DFT results

compound, space group, system, theory, mean atomic volume [Å³/atom], expt.
Al3V2, C2/m, under uniaxial strain of +2% in the [001] direction, r2SCAN, 14.5, -
VZnAgS4, I-4, -, r2SCAN, 22.8, -
GeO, I4/m, -, rVV10, 17.6, -
ordered Al0.5In0.5P0.25As0.25Sb0.5, Fmm2, -, HSE06, 27.9, -
ordered Rb0.25K0.5Na0.25I, P2/m, -, LDA, 39.1, -
NbS, I4_1md, -, PBEsol, 15.2, NbS (P-6m2): volume 15.55 Å³/atom (diffraction)
PbGa2Mg4Ba, P4/mmm, -, PBEsol, 25.6, -
GaCuCoTi, F-43m, 4 GPa, rMS-RPBEl, 12.5, -
InSc2C, R-3m, -, PBEsol, 18.0, -
CuYSe2, P3m1, -, HSE06, 23.4, -
CdGaAlSSe3, P1, -2% biaxial strain in the (001) plane, HSE06, 25.0, -
Hf2NbAu, P4/mmm, -, PBEsol, 19.0, -